ZrGe₂SiS₈ (space group C2/m, #12) by r²SCAN -> DOS within ~0.4 eV of E_F 0.097 states/eV per atom
β-cobalt, spin-restricted by WC -> DOS within ~0.4 eV of E_F 2.128 states/eV per atom
Co2ZnO3 (space group C2/m), spins alternating (010) planes by GGA-PBEsol -> DOS within ~0.4 eV of E_F 0.973 states/eV per atom, highest spin magnetic moment among all atomic sites 2.371 μB
HfW₄NbC₆ (space group P3m1, #156), fixed HfTa₄NbC₆ cell by r²SCAN -> DOS within ~0.4 eV of E_F 0.381 states/eV per atom
V₁₂AlSn₃ (space group Pmmm, #47), ε_biax = +2.25% in the (100) plane, all other strains zero by GGA-PBE (remark: doubtful) -> DOS within ~0.4 eV of E_F 1.304 states/eV per atom
MnFe₂PtCo₈ (space group Pmm2, #25) by LDA -> DOS within ~0.4 eV of E_F 1.598 states/eV per atom, spin polarization ratio near the Fermi energy 11.07 %, highest spin magnetic moment among all atomic sites 2.375 μB
tantalum diboride (space group P6₃/mmc, #194), fixed WB₂ cell by GGA-PBE -> DOS within ~0.4 eV of E_F 0.107 states/eV per atom
Ti₂NbN₃ (space group Pmmn, #59) by r²SCAN -> DOS within ~0.4 eV of E_F 0.427 states/eV per atom, energy relative to the Pmmm ordering -5.934 meV atom⁻¹
Ti₃C₂Si (space group P6₃/mmc, #194), biaxially strained by +1.5% in the (112̄0) plane by GGA-PBE -> DOS within ~0.4 eV of E_F 0.327 states/eV per atom, elastic strain energy 6.500 meV atom⁻¹, mean in-plane normal stress in the tension-positive convention 5.732 GPa
SrMn₂As₂ (space group P3̄m1, #164), ferromagnetic order by GGA-PBEsol -> DOS within ~0.4 eV of E_F 0.814 states/eV per atom, spin polarization ratio near the Fermi energy -8.45 %, highest spin magnetic moment among all atomic sites 2.372 μB [expt.: SrMn2As2 (trigonal CaAl2Si2-type, P-3m1): ordered moment 3.6 μB (for Mn, neutron diffraction)]
Ga₅SbAs₆ (space group Pmm2, #25), fixed Ga₅AlAs₆ cell by revPBE+D3 -> DOS within ~0.4 eV of E_F 0.220 states/eV per atom
RuCo₂NiSi₈ (space group Pmmm, #47), biaxially strained by +1.5% in the (001) plane by r²SCAN -> DOS within ~0.4 eV of E_F 0.324 states/eV per atom, mean in-plane normal stress in the tension-positive convention 3.498 GPa